Relaxed structures from a DFT study of Na on As's site in As2Se3 (P21/c)

They can include metastable forms and reference structures, such as a clean host or a free molecule. Learned potentials proposed many of the starting structures, and made any amorphous part.

A periodic cell (As23NaSe36, charge +2), relaxed in r2SCAN+rVV10:
60
Lattice="0 9.9959 0 0.1042 0 12.0943 12.9675 0 0.0064" pbc="T T T"
As 8.078 6.744 0.146
As 12.427 6.844 0.114
As 3.775 6.851 0.124
Se 0.073 8.914 1.13
Se 8.719 8.777 1.221
Se 4.443 8.854 1.233
Se 10.576 2.028 1.489
Se 1.898 2.065 1.472
Se 6.311 2.079 1.539
Se 6.538 5.876 1.839
Se 10.939 5.902 1.796
Se 2.226 5.984 1.829
As 10.312 7.974 2.846
As 1.631 8.099 2.817
As 5.981 7.978 2.882
As 0.287 2.905 3.086
As 9.117 3.004 3.244
As 4.949 3.071 3.29
Se 12.755 0.797 4.104
Se 4.335 0.902 4.181
Se 8.694 0.858 4.281
Se 8.92 6.899 4.546
Se 0.266 7.013 4.55
Se 4.529 6.955 4.564
Se 10.717 3.853 4.851
Se 6.535 3.773 4.96
Se 1.829 3.612 5.079
As 11.54 1.856 5.888
As 2.916 1.537 6
As 7.139 1.679 5.97
As 10.305 8.096 6.145
As 5.966 8.152 6.147
As 1.649 8.258 6.145
Se 0.358 3.253 6.907
Se 2.319 6.25 7.241
Se 6.537 6.122 7.278
Se 11.005 6.127 7.288
Se 4.221 2.922 7.54
Se 8.542 2.851 7.624
Se 8.677 8.957 7.776
Se 0.149 9.118 7.903
Se 4.506 9.137 7.861
As 8.137 6.893 8.915
As 12.551 6.999 8.926
As 3.877 7.065 8.914
Na 10.561 0.767 8.96
As 7.012 1.944 9.312
As 2.807 2.057 9.352
Se 11.037 3.74 10.24
Se 6.503 4.108 10.26
Se 2.412 4.251 10.309
Se 6.793 7.977 10.631
Se 11.076 7.99 10.6
Se 2.484 8.101 10.63
Se 12.583 2.029 10.668
Se 8.532 1.148 11.031
Se 4.34 1.232 11.024
As 9.324 3.225 11.966
As 5.016 3.314 12.022
As 0.85 3.599 12.036
